HfZrN2 (P4/mmm) by PBEsol → rigidity modulus 165 GPa, Young's modulus of elasticity 414 GPa
palmierite-type lead orthovanadate by r2SCAN → atomic volume 15 Å3/atom [observed: volume = 16.27 Å³/atom (diffraction)]
InSe on ZrNCl by r²SCAN+rVV10 with HSE06 band edges → conduction band offset ΔEc (positive if lower in ZrNCl) 0.457 eV
amorphous SiO2–HfO2 dielectric stack incorporating a layer of Gd–Dy–O with cation fractions of 75% Gd and 25% Dy by r2SCAN (remark: a learned potential made the glass) → ΔVT -0.475 V, change in thickness on adding the layer 2.65 Å, E_form per cation w.r.t. crystalline oxide -0.159 eV